* ordered SnS0.75Se0.5Te0.75 [P3m1, trigonal], neutral V_S center (site 1 of 3), 36-atom cell: r²SCAN+D3(BJ) (remark: doubtful: a reported test of magnetic order or of stability may not show what is said of it) average outward displacement of the defect's nearest neighbors -0.411 Å, max. displacement of host atoms 1.206 Å
* W2B [I4/mcm], Re substituting for W, 1 in 16: r2SCAN meta-GGA electronic DOS in a window of about ±0.4 eV centered on the Fermi energy 0.511 states/eV per atom
* titanium molybdenum selenide (TiMo3Se8) [Pmm2, orthorhombic], Sb_Se center (site 3 of 4), 1 in 16: HSE12 electronic DOS in a window of about ±0.4 eV centered on the Fermi energy 0.304 states/eV per atom
* Cu4In3AlSe8 [P1], Pb substituting for In (site 1 of 3), 1 in 6: HSE06 hybrid DFT theoretical widest gap in the density of states around EF 0.893 eV, theoretical gap between the highest occupied and lowest unoccupied levels 0.000 eV [experiment: CuIn0.75Al0.25Se2 (alloy, I-42d): band gap 1.25 eV (film, long-wavelength edge of solar-cell quantum efficiency)]
* Al2NP [Cm, monoclinic]: MACE-MPA-0+D3(BJ) (machine-learned potential) Debye temperature ΘD from the average sound velocity 612.0 K
* yttrium platinum germanide (YPt2Ge) [Pnma, orthorhombic]: r²SCAN+SOC average volume per atom 18.2 Å³/atom
* La9AlSn2 [P4/mmm], neutral Al-on-La antisite (site 1 of 4), 24-atom cell: DFT (PBEsol) electronic DOS in a window of about ±0.4 eV centered on the Fermi energy 1.114 states/eV per atom
* nickel antimonide (Ni6Sb) [P4/mmm, tetragonal], Co_Ni center (site 2 of 3), 1 in 24: PBEsol+DMFT largest long-lived d-shell local moment in the paramagnetic state 1.350 μB, instantaneous d-shell moment (maximum over sites) 1.770 μB
* yttrium titanium oxide (YTi3O6) [R3, rhombohedral]: r2SCAN meta-GGA bulk modulus B 200 GPa
* CaGa4O7 [C2/c]: DSH theoretical widest gap in the density of states around EF 6.401 eV, theoretical gap between the highest occupied and lowest unoccupied levels 6.401 eV
* ordered AgAl0.5Ga0.5S2 [I-4, tetragonal]: r2SCAN meta-GGA formation energy -0.78 eV/atom
* (010)-oriented intermetallic LaYIrGa surface [Amm2, orthorhombic], 6.2 Å film: r2SCAN meta-GGA WF 3.12 eV
* (100)-oriented KNaGdTaO5 surface [P4/nmm, tetragonal], 11.3 Å film: r2SCAN meta-GGA theoretical band gap 3.26 eV
* intermetallic LaPdGa [P-6m2, hexagonal]: WC bulk modulus B 81 GPa
* lanthanum copper nickel germanide (LaCuNiGe2) [I-4m2, tetragonal], (100) slab, 4.2 Å film: DFT (PBEsol) WF 3.94 eV
* Cu2SnTe3 [Imm2], (010) surface, 19.3 Å film: HSE06 hybrid DFT (remark: doubtful) theoretical lowest direct bandgap 0.447 eV